Ga₂Ni₄YLa (space group P-6m2, No. 187), biaxially strained by +3.6% in the (0001) plane, cell otherwise fixed by DFT (PBEsol) => density of states within about 0.2 eV of the Fermi level 0.647 states/eV per atom, energy relative to the unstrained cell 34.25 meV/atom, mean in-plane stress, positive in tension 8.452 GPa
NiHf₃ (space group Cmcm, No. 63) by r2SCAN+rVV10 => density of states within about 0.2 eV of the Fermi level 1.072 states/eV per atom
AlVCo (space group I4mm, No. 107), keeping the CoFeAl lattice by revTPSS => density of states within about 0.2 eV of the Fermi level 0.916 states/eV per atom, mean Fermi velocity 2.567 10⁵ m/s
TiZr₂Se₃Te₃ (space group P3m1, No. 156) by MGGAC => density of states within about 0.2 eV of the Fermi level 0.196 states/eV per atom
ZnFe₂RuC (space group P4/mmm, No. 123), at 5 gigapascals by r2SCAN meta-GGA => density of states within about 0.2 eV of the Fermi level 0.627 states/eV per atom, spin polarisation near the Fermi level -49.40 %, largest spin moment on one atom 2.353 μB
NbIr2 (space group Cmcm) by HSE06 hybrid DFT => density of states within about 0.2 eV of the Fermi level 0.647 states/eV per atom
WP (tungsten monophosphide) (space group P6₃/mmc, No. 194) by AM05 => density of states within about 0.2 eV of the Fermi level 0.947 states/eV per atom, mean Fermi velocity 4.117 10⁵ m/s
YPo (space group Fm-3m, No. 225) by r2SCAN+SOC => density of states within about 0.2 eV of the Fermi level 0.656 states/eV per atom, mean Fermi velocity 7.040 10⁵ m/s
URb₂Br₆ (space group Fm-3m, No. 225), biaxially strained by +4.5% in the (001) plane, cell otherwise fixed by PBEsol+SOC (remark: doubtful) => density of states within about 0.2 eV of the Fermi level 0.702 states/eV per atom
ScMg₂As₂ (space group P-3m1, No. 164), biaxially strained by -3% in the (10-10) plane, cell otherwise fixed by HSE06+D3(BJ) => density of states within about 0.2 eV of the Fermi level 0.337 states/eV per atom, energy relative to the unstrained cell 20.59 meV/atom, mean in-plane stress, positive in tension -6.052 GPa
Ag₅Lu (space group C2/m, No. 12) by TM => density of states within about 0.2 eV of the Fermi level 0.402 states/eV per atom
Bi₄Cd₅Sr (space group P-3m1, No. 164), -0.5% uniaxial deformation along [11-20] by vdW-DF => density of states within about 0.2 eV of the Fermi level 0.267 states/eV per atom
A15 IrV₃, +2.4% isotropic strain within the (110) plane by DFT (PBEsol) (remark: doubtful) => density of states within about 0.2 eV of the Fermi level 0.757 states/eV per atom
rock-salt YTe (space group Fm-3m) by r2SCAN+SOC => density of states within about 0.2 eV of the Fermi level 0.559 states/eV per atom, mean Fermi velocity 8.161 10⁵ m/s
Cu₂USi₂ (space group I4/mmm, No. 139) by r2SCAN meta-GGA => density of states within about 0.2 eV of the Fermi level 0.562 states/eV per atom, spin polarisation near the Fermi level 65.68 %, largest spin moment on one atom 2.332 μB; vs measured: ordered moment = 2 μB (for U, neutron powder diffraction)
Au (gold) (space group Fm-3m, No. 225), +2.4% uniaxial deformation along [110] by r2SCAN+D3(BJ) => density of states within about 0.2 eV of the Fermi level 0.267 states/eV per atom, mean Fermi velocity 14.36 10⁵ m/s